First-principles data

* monoclinic antimony oxybromide (SbOBr) (No. 12): r²SCAN+rVV10 volume 23.7 Å³/atom
* orthorhombic BaYCuSeS2 (No. 63): r²SCAN volume 24.5 Å³/atom
* tetragonal Y2Pd3CuGe4 (No. 115): r²SCAN volume 18.0 Å³/atom
* Cs2SiSe3 (C2/m): r²SCAN+rVV10 volume 36.2 Å³/atom
* tetragonal Y2Au3ZnAl4 (No. 115): r²SCAN volume 19.2 Å³/atom
* rhombohedral Hf6NS (No. 148): r²SCAN volume 19.0 Å³/atom
* Cs3AgMn2Br8 (P-3m1): r²SCAN+U+rVV10 volume 36.0 Å³/atom
* monoclinic K2CdTl3 (No. 8): r²SCAN volume 33.6 Å³/atom
* cubic CsNa4Cu3F12 (No. 204): r²SCAN volume 13.5 Å³/atom
* tetragonal Ag2RhGa (No. 123): r²SCAN volume 15.5 Å³/atom
* ZnCrSi4O10 (P4/ncc): r²SCAN+U volume 12.0 Å³/atom
* orthorhombic Sc3Ga3Si (No. 44): r²SCAN volume 18.9 Å³/atom
* tetragonal SrPu3V4O16 (No. 115): r²SCAN+U volume 14.3 Å³/atom
* monoclinic Tl2NpO2F4 (No. 12): r²SCAN volume 17.8 Å³/atom
* monoclinic C20H18 (No. 5): r²SCAN+rVV10 volume 8.7 Å³/atom [observed: volume = 9.16 Å³/atom (130 K, diffraction)]
* MgNiCu4Zn2 (P4/mmm): r²SCAN volume 12.5 Å³/atom
* tetragonal Zr4AgAu (No. 123): r²SCAN volume 21.2 Å³/atom
* tetragonal YThPt6 (No. 123): r²SCAN volume 17.9 Å³/atom
* HgZnPdF6 (P-31c): r²SCAN volume 13.9 Å³/atom
* tetragonal LaCuIn6 (No. 123): r²SCAN volume 25.1 Å³/atom
* cubic Dy4CrGa12 (No. 229): r²SCAN volume 18.6 Å³/atom [observed: volume = 18.53 Å³/atom (295 K, diffraction)]
* rhombohedral La2RhAg (No. 166): r²SCAN volume 28.6 Å³/atom
* monoclinic Cs2ThI4Br2 (No. 12): r²SCAN+rVV10 volume 43.9 Å³/atom
* K3Tl(SeO3)2 (P-3): r²SCAN volume 19.4 Å³/atom